First-principles data

Formula; Symmetry; Case; measured; Functional; Cell volume per atom [Å³ per atom]
Er2FeGa8; P4/mmm; -; -; PBE; 18.0
Sb4Al2P3As3; P3m1; at 3 GPa; -; PET-OMAD-S+D3(BJ) (machine-learned potential); 24.4
rhombohedral La2ScFeO6; R-3; -; -; PET-OMat-S (machine-learned potential); 12.8
rhombohedral LiAgTa2O6; R3; -; -; MACE-MPA-0 (machine-learned potential); 11.9
Cs3TaNb2O9; P4mm; -; -; PBEsol; 17.7
BaCu2As2; C2/m; -; -; RPBE; 22.1
tetragonal SrPd2As2; I4/mmm; -; -; PBE; 20.4
Ti2NiCN2; P3m1; -; -; MACE-MPA-0 (machine-learned potential); 9.3
tetragonal BaCdSb2; I4/mmm; -4.5% equibiaxial strain in (001); -; PBEsol; 29.2
monoclinic W3Ta5; P2/m; -; -; EAM (force field); 17.1
Zr3SiO8; P-43m; +3.6% uniaxial strain along [110]; -; PBEsol; 10.6
orthorhombic carborundum (SiC); Pmma; -; SiC (R3m): volume 10.36 Å³/atom (diffraction); PBE+D3; 10.6
orthorhombic Ni3Pd; Pmmn; ferromagnetic order; -; PBE; 12.1
Cu6AlSn; Pmm2; -; -; vdW-DF-cx; 13.2
tetragonal zirconium orthogermanate (ZrGeO4); P-4m2; -; ZrGeO4 (I41/a): volume 10.41 Å³/atom (diffraction); PBEsol; 10.6
chalcopyrite cadmium tin diphosphide; -; -; -; PBEsol; 25.1